Bi3As5Se12 in Pm / PET-OMAD-S (machine-learned potential) / highest Gamma-point phonon wavenumber of the calculated cell 244.6 1/cm
InGa2P2Sb in Cm, (010) surface, 6.2 Å film / SCAN+rVV10 / theoretical VBM–CBM gap 0.57 eV
Ca1 Ir2 Sn2 (110) surface in P4/nmm, thickness t = 4.4 Å / r²SCAN / surface formation energy 0.92 J m⁻²
ordered Ga0.5Al0.5P0.5Sb0.5 in Pm, Ge(Sb) (site 2 of 2), substitution level 1/8 / r2SCAN+rVV10 (remark: doubtful) / substitutional energy 0.71 eV
Cd4 S5 Te1 Zn2 in Cm, Va(Cd)^{×} (site 2 of 4), 24 atoms/cell / r²SCAN (remark: doubtful: the moment doesn't fit the electron count, so bands are partly filled on this k-mesh) / cell spin magnetic moment 1.049 μ_B / maximum local spin moment 0.192 μ_B
Au6 Cr1 Pd2 (001) surface in C2/m, thickness t = 6.1 Å / PBEsol (remark: not the ground state) / N(E) within ~0.2 eV of EF 0.622 states/eV per atom / electron spin polarization in an energy window around EF 38.09 % / maximum local spin moment 3.320 μ_B
MnSnSe4 in P2/m, sheet, 1 layer / TASK / net spin moment 0.50 μ_B/atom
AgAlGeSe4 in I-4, Br substituting for Se, 1 in 20 / PBEsol / substitutional energy 0.35 eV
Al1 C3 Ta4 in P63/mmc, Cd(Al), 25% Cd doping / HSE06 / N(E) within ~0.4 eV of EF 0.236 states/eV per atom
ordered Mg0.5Hg0.5Se (010) surface in Cm, thickness t = 10.7 Å / HSE06 / electron affinity (EA) 4.15 eV
Be1 Mg1 Te4 Zn2 in P3m1, Va(Te)^{×} (next to 3 Mg and 1 Zn), 32 atoms/cell / HSE06 / theoretical maximum bandgap in the neighbourhood of the Fermi energy 1.911 eV / theoretical energy gap between occupied and unoccupied states 1.911 eV
ordered AlP0.2As0.2Sb0.6 in R3m / TPSS / hole effective mass (harmonic mean over directions) 0.244 m_e
SrBiBS4 in C2/m, (001) surface, 14.6 Å film / PBEsol / theoretical smallest valence-to-conduction band gap at the same k-point 1.715 eV
Ir1 P1 S3 Se1 in C2/m, freestanding sheet, 2 ML / LDA / theoretical smallest valence-to-conduction band gap at the same k-point 1.456 eV
1T-TiSe2, Ge(Ti), substitution level 1/9 / r2SCAN+rVV10 / cell length a 3.567 angstrom / lattice parameter c 6.042 angstrom / ⟨d⟩ from the doped site to its 6 NNs 2.563 angstrom / ΔV_atom/V_atom 0.674 %
Ni6Ge2Si in P-62m, (10-10) surface, 16.7 Å film / r²SCAN / theoretical VBM–CBM gap 0.00 eV
infinite-layer SrCuO2, Ce(Sr), substitution level 1/8 / r²SCAN (remark: doubtful) / substitutional energy -3.30 eV
Ir1 Pt1 (001) surface in I41/amd, thickness t = 7.8 Å / r2SCAN+SOC / theoretical VBM–CBM gap 0.00 eV
Al5 Cu1 in P-3m1, Ge(Al) (site 3 of 3), substitution level 1/20 / r²SCAN / N(E) within ~0.4 eV of EF 0.365 states/eV per atom
Bi1 O4 P1 in Cmcm / HSE06 / theoretical VBM–CBM gap 5.23 eV; vs experiment: Bi1 O4 P1 (P21/c): band gap 3.87 eV (powder, diffuse reflectance)
Cl6 Mn1 Rb1 V1 (11-20) surface in P312, thickness t = 12.6 Å / HSE06 / VBM depth below vacuum 7.54 eV
ordered Hf0.75Ti0.25Se2 in P-3m1, Br(Se) (site 3 of 4), substitution level 1/24 / HSE06+D3(BJ) (remark: doubtful: it includes the strain energy of another functional's geometry) / substitutional energy -0.30 eV
Ti4CoSn in P4/mcc, (101) surface, 6.0 Å film / HSE06 / N(E) within ~0.2 eV of EF 0.799 states/eV per atom
Bi1 In1 Pt5 in P4/mmm, Sn(Bi), substitution level 1/4 / r²SCAN / N(E) within ~0.4 eV of EF 0.357 states/eV per atom